Computed values

When Ta6InSn in Pm-3 is calculated with PBEsol, the average volume per atom is 18.2 A^3/atom.
When La3Cu2Zn4 in #12 is calculated with r2SCAN, the average volume per atom is 21.9 A^3/atom.
We ran HISS on HfZrFe4 in P-3m1 and found that its average volume per atom is 15.6 A^3/atom.
When ordered PtSe0.125S0.875 in #1 (+1.6% strain applied along the [010] axis) is calculated with r2SCAN, the average volume per atom is 17.6 A^3/atom.
We ran PET-OMat-S (machine-learned potential) on CuBC4N4 in P-43m (+1% biaxial strain in the (110) plane) and found that its average volume per atom is 16.1 A^3/atom.
When hexagonal Gd2O3 in P-3m1 is calculated with PBEsol, the average volume per atom is 13.9 A^3/atom. As measured, Gd2O3 (Ia-3) has a volume of 15.70 Å³/atom (diffraction).
We ran PBEsol+D3(BJ) on KZn4P3 in #166 and found that its average volume per atom is 18.6 A^3/atom. Experiment gives it a volume of 20.19 Å³/atom (200 K, diffraction).
When Nb8Sn3AuC4 in #44 is calculated with PBEsol, the average volume per atom is 15.3 A^3/atom.
When NbV3O10 in #1 (P = 3 GPa) is calculated with HSE06, the average volume per atom is 12.4 A^3/atom.
We ran PBEsol on Hf2CuAs4 in #115 and found that its average volume per atom is 17.7 A^3/atom.
When C10H10Cl4N2Pt in #12 is calculated with r2SCAN+rVV10+SOC, the average volume per atom is 11.3 A^3/atom. In the lab, C10H10Cl4N2Pt (C2/m) shows a volume of 11.74 Å³/atom (173 K, diffraction).
We ran rev-vdW-DF2 on Mg2CdGeO4 in #8 and found that its average volume per atom is 12.8 A^3/atom.
When In5CN4 in #87 (ε_biax = +1.5% in the (110) plane) is calculated with r2SCAN, the average volume per atom is 13.1 A^3/atom.
We ran r2SCAN on BaGa2O4 in #62 and found that its average volume per atom is 12.5 A^3/atom.
When Rb3CoH6 in Fm-3m is calculated with B1WC, the average volume per atom is 14.8 A^3/atom.
We ran r2SCAN on VFe2S4 in #8 (remark: doubtful: the cells may be in different spin or electronic states, so their differences needn't come from the stated change) and found that its average volume per atom is 13.9 A^3/atom.
When Pb5HgO6 in #12 is calculated with r2SCAN, the average volume per atom is 17.7 A^3/atom.
When Sc3Ti3FeBiSb in #190 is calculated with SevenNet-0 (machine-learned potential), the average volume per atom is 20.1 A^3/atom.
When PtTi2Se2Te4 in #187 is calculated with r2SCAN+rVV10, the average volume per atom is 26.7 A^3/atom.
When Ti2NbN3 in #71 (ε_biax = -3% in the (010) plane) is calculated with PBEsol, the average volume per atom is 9.2 A^3/atom.
When AuNi2InSn4 in P-3m1 (+0.5% biaxial strain in the (11-20) plane) is calculated with HSE06, the average volume per atom is 20.7 A^3/atom.
We ran LDA on CuScTe2 in #122 and found that its average volume per atom is 28.9 A^3/atom.
When KTlI2 in #166 is calculated with HSE06, the average volume per atom is 45.5 A^3/atom.
When AuInGeSe2S2 in #5 is calculated with PBEsol, the average volume per atom is 23.7 A^3/atom.